PBE+D3(BJ) predicts that α-BeI2 (space group Ibam) has a formation enthalpy of -0.80 eV per atom. Experimentally, BeI2 (phase not stated) has a formation enthalpy of -192.5 kJ/mol (298.15 K).
DFT (PBEsol) gives neutral V_Sc (site 1 of 2) in ordered Sc0.5In0.5N (space group P-1) (periodic cell with 24 atoms) (remark: doubtful: it relaxed to a cell whose proportions differ from the given one's by over 8%) a net magnetic moment of the simulation cell (spin only) of 1.605 μB and a maximum atom-resolved spin moment of 0.148 μB.
AM05 predicts that KLaTi2O6 (space group I-42m) has an average volume per atom of 11.8 Å3/atom.
DFT (PBE) predicts that Y2PN (space group P4/mmm) has an elastic-constant Debye temperature T_D of 492.6 K.
r2SCAN meta-GGA gives C_N in hexagonal antiperovskite NaBa3N (1/6 substitution) a substitutional energy of 2.78 eV.
r2SCAN meta-GGA predicts that cubic PdSe2 has a lattice constant a of 6.237 Å.
DFT (PBEsol) predicts that Pr2O3 (space group P-3m1) has an average volume per atom of 14.5 Å3/atom. Experiment gives Pr2O3 (P321) a volume of 15.40 Å³/atom (diffraction).
DFT (PBE) predicts that In3AlTe4 (space group Cmcm) (remark: doubtful: the gap is so narrow that the bands may be inverted) has an electron band mass of 0.56 m₀.
vdW-DF-C09 gives LiBeAs (0 0 1) (space group P4/nmm) (12.1 Å thick) an ionization potential of 3.14 eV.
MACE-MPA-0 (machine-learned potential) gives TlSe-type TlInSe2 an average volume per atom of 30.2 Å3/atom. Experiment gives TlInSe2 (I4/mcm) a volume of 27.90 Å³/atom (diffraction).
DFT (PBE) predicts that neutral V_C (next to 6 Ta) in Ta2NbC3 (space group P-3m1) (supercell size: 24 atoms, reference: pure elements) (remark: doubtful: it includes the strain energy of another functional's geometry) has a ΔE_f of 0.80 eV.
PBE+D3(BJ) predicts that Lu2HgS4 (space group Fd-3m) has an average volume per atom of 24.0 Å3/atom.
r2SCAN+D3(BJ) gives a neutral S vacancy (site 4 of 5) in Mo4S5Te3 (space group P3m1) (36-atom cell) an average displacement of first-nearest-neighbor atoms away from the defect site of 0.044 Å and a maximum host-atom displacement of 0.132 Å.
DFT (PBE) predicts that Cs2HF (11-20) (space group R-3m) (6.6 Å thick) has a slab thickness between the outermost nuclei of 4.554 Å and a minimum interatomic distance of 2.847 Å.
r2SCAN meta-GGA predicts that neutral V_Zr in Zr3N4 (space group I-43d) (periodic cell with 28 atoms) (remark: doubtful) has a maximum atom-resolved spin moment of 0.459 μB.
SevenNet-l3i5+D3(BJ) (machine-learned potential) predicts that ordered SrSe0.25S0.75 (space group Pm-3m) has a G_H of 26.86 GPa, a Hill-averaged Young's modulus of 68.42 GPa, a highest zone-center phonon frequency of the computed cell of 192.3 1/cm, a ΔH_mix relative to SrS (Fm-3m) and SrSe (Fm-3m) of 10.21 meV/atom, a Poisson's ratio (Hill) of 0.274 and a longitudinal sound velocity v_l (polycrystalline) of 4.678 km s⁻¹.
DFT (PBEsol) gives ordered Ta0.25Nb0.75Se2 (space group P2/m) an electronic density of states near the Fermi level (within about 0.4 eV) of 0.643 states/eV per atom.
PBE+SOC gives As_Ge (site 4 of 5) in ordered Sn0.375Ge0.625 (space group Pmc21) (10% As-doped) an electronic density of states near the Fermi level (within about 0.4 eV) of 0.181 states/eV per atom.
DFT (PBE) predicts that Ga_Al (site 1 of 4) in Al4HfZrC5 (space group Cm) (1/12 substitution) has a lattice constant a of 5.790 Å, a lattice parameter b of 3.343 Å, a lattice constant c of 13.88 Å, a mean distance between the dopant and its 4 nearest neighbours of 2.059 Å and a lattice volume change on a per-atom basis of 0.416 %.
PET-MAD-S 1.6 (machine-learned potential) gives GeSb2Te4 (space group R-3m) an average volume per atom of 29.9 Å3/atom.
DFT (PBEsol) predicts that CsSrBr3 (1 0 0) (space group Pnma) (4.2 Å thick) has an ionization potential of 6.15 eV.
WC predicts that a (10-11) thin film of Te (ca. 15 Å thick, outermost tellurium exchanged for selenium) has an electronic density of states near the Fermi level (within about 0.2 eV) of 0.467 states/eV per atom.
WC predicts that neutral V_N in rock-salt ZrN (space group Fm-3m) (zirconium-rich, 32 atoms/cell) (remark: doubtful: it includes the strain energy of another functional's geometry) has a ΔE_f of -0.36 eV.
SCAN predicts that 3R-MoS2 (space group R3m) has a harmonic mean of the directional hole effective masses of 0.663 m₀. As measured, MoS2 (2H, P63/mmc) has a hole mass of 0.8 m_e (in the basal plane, 20 K, ARPES).